According to PET-OMat-S (machine-learned potential), Mo6GaSb (space group Pm-3, #200) has a bulk modulus of 223 GPa.

According to r2SCAN, Ta2Si3C5 (space group P3m1, #156) (remark: without LO-TO splitting) has a highest zone-center phonon frequency of 820 cm⁻¹.

According to HISS+SOC, Ag2ZnCl4 (space group I-4, #82) has a calculated smallest direct gap of 4.513 eV.

According to MACE-MPA-0 (machine-learned potential), La2Co2RhNi (space group C2/m, #12) has a formation energy of -0.30 eV per atom.

At the AM05 level, Cu3N (space group P6322) shows a volume of 10.7 Å³ per atom. Experiment gives Cu3N (Pm-3m) a volume of 13.87 Å³/atom (diffraction).

According to r2SCAN+D3(BJ)-ATM, In2GaAl2As5 (space group I-4m2, #119) (remark: doubtful: it includes the strain energy of another functional's geometry) has a formation energy of -0.46 eV per atom.

According to vdW-DF2, Zn6ZrO8 (space group Fm-3m) has a hole mass (harmonic mean over directions) of 1.010 m_e, a shear modulus (Hill average) of 33.58 GPa, a Young's modulus (Hill average) of 91.91 GPa, an elastic constant C11 of 139.2 GPa and an elastic constant C12 of 104.8 GPa.

According to PBEsol, SrCaZn4Bi4 (space group C2/m, #12) has a mean distance from Ca to its 6 nearest neighbours of 3.277 Å and a mean distance from Sr to its 6 nearest neighbours of 3.316 Å.

According to r2SCAN, Sn4Ge3Pb2Si (space group R3m) has a formation energy of 0.19 eV per atom.

At the r2SCAN level, CaMgS2 (space group Cmcm) shows a formation energy of -1.99 eV per atom.

At the PET-OMat-S (machine-learned potential) level, MgNi3S4 (space group P-43m, #215) (+1.5% shear strain between [001] and [110]) (remark: without LO-TO splitting) shows a highest zone-center phonon frequency of 444 cm⁻¹.

At the HSE06 level, Hf2TiZr6Ag3 (space group Cmmm, #65) shows a density of states within about 0.4 eV of the Fermi level of 0.684 states/eV per atom.